| Formula | Space group | System | Functional | Remark | Result | measured |
|---|---|---|---|---|---|---|
| ordered SrSe0.8Te0.2 | I4/m, tetragonal | - | r2SCAN+rVV10 | - | formation energy per atom -2.3 eV per atom | - |
| vacancy-ordered double perovskite Rb2SeBr6 | - | under uniaxial strain of +2.4% in the [111] direction | TASK | - | direction-averaged hole mass mh (harmonic mean) 2.289 mₑ | - |
| Pt1 Ta2 | I4/mmm, tetragonal | - | DFT (PBEsol) | - | mean atomic volume 17 A^3/atom | - |
| Cs2 I6 Mo1 | P-3m1, trigonal | - | hybrid DFT (HSE06) | - | highest spin magnetic moment among all atomic sites 1.643 μB | - |
| Cl2 Fr3 H1 | P-3m1, trigonal | - | r2SCAN+SOC | doubtful | direction-averaged hole mass mh (harmonic mean) 7.633 mₑ | - |
| Br1 C1 N1 | P4/nmm, tetragonal | - | rVV10 | doubtful | direction-averaged hole mass mh (harmonic mean) 1.863 mₑ | - |
| C6H8Tl2O4 | P-1, triclinic | - | r2SCAN+D3(BJ) | doubtful | direction-averaged hole mass mh (harmonic mean) 2.095 mₑ | - |
| Ba2CuP2 | Cmc21 | - | DFT (PBEsol) | - | formation energy per atom -0.8 eV per atom | - |
| Hf1 Te6 Ti1 V1 | P3m1, trigonal | under biaxial strain of +1.6% in the (0001) plane | r2SCAN+D3(BJ) | - | out-of-plane strain normal to (0001) -1.384 % | - |
| Mn2 O6 Ti1 Zn1 | R3, rhombohedral | under biaxial strain of +0.75% in the (0001) plane | r2SCAN+rVV10 | - | highest spin magnetic moment among all atomic sites 4.139 μB; strain energy 1.341 meV per atom; average in-plane normal stress (+ tensile, − compressive) 2.834 GPa | - |
| Cu4 Ge1 Si1 Ti3 | P-62m, hexagonal | - | DFT (r2SCAN) | - | mean density of states in a window of roughly ±0.4 eV centred on EF 0.489 states/eV per atom; energy relative to the P-6 ordering 1.202 meV per atom | - |
| ordered Mn8Si0.5Ge0.5 | C2/m, monoclinic | - | AM05 | - | mean density of states in a window of roughly ±0.4 eV centred on EF 1.249 states/eV per atom | - |
| Ru4PtGa5 | P4/mmm | - | DFT (PBEsol) | - | mean atomic volume 14 A^3/atom | - |
| Y2Si2O7 | Fd-3m | -1% uniaxial strain along [110] | mTASK | doubtful | electron effective mass 1.56 mₑ | - |
| As2 C1 V2 | R-3m, rhombohedral | (0001) plane strained biaxially by +1.5%, remaining dimensions unchanged | N12 | doubtful: the average over energy may be far from the value at the Fermi level itself, and can even change the other way | mean density of states in a window of roughly ±0.2 eV centred on EF 0.641 states/eV per atom | - |
| Cu1 Pd1 | R-3m, rhombohedral | - | WC | - | mean density of states in a window of roughly ±0.2 eV centred on EF 0.497 states/eV per atom; Fermi-surface average of vF 6.021 10⁵ m/s | - |
| C1 Cl2 Lu2 | R-3m, rhombohedral | under uniaxial strain of -2% in the [1-100] direction | rev-vdW-DF2 | - | mean atomic volume 20 A^3/atom | - |
| Ag2 Mn1 Sn1 | Fm-3m, cubic | at the lattice parameters of MnPd2Sn | DFT (PBEsol) | - | mean density of states in a window of roughly ±0.2 eV centred on EF 0.365 states/eV per atom; Fermi-surface average of vF 6.713 10⁵ m/s; spin polarisation of the electronic states near the Fermi level -35.10 %; elastic constant C11 161.6 GPa; elastic constant C12 172.7 GPa; elastic constant C44 86.77 GPa | - |
| Au1 Ni2 Zn1 | P4/mmm, tetragonal | - | DFT (PBEsol) | - | mean atomic volume 13 A^3/atom | - |
| Hg3 Se2 Sn2 Te3 | Imm2, orthorhombic | - | HSEsol | - | theoretical bandgap 0.0 eV | - |
| Hf4 Mo1 N4 | I4/m, tetragonal | - | PET-MAD-S 1.6 (machine-learned potential) | - | mean atomic volume 12 A^3/atom | - |
| Mo4CrSi3 | I4/mcm | +1% biaxial strain in the (100) plane | GAM | - | mean density of states in a window of roughly ±0.4 eV centred on EF 0.749 states/eV per atom | - |
| Pd3 V1 | P63/mmc, hexagonal | - | SevenNet-0 (machine-learned potential) | - | mean atomic volume 15 A^3/atom | Pd3 V1 (I4/mmm): volume 14.34 Å³/atom (diffraction) |
| YbOCl | R-3m | -1% uniaxial strain along [11-20] | r2SCAN+D3(BJ) | - | electron effective mass 1.23 mₑ | - |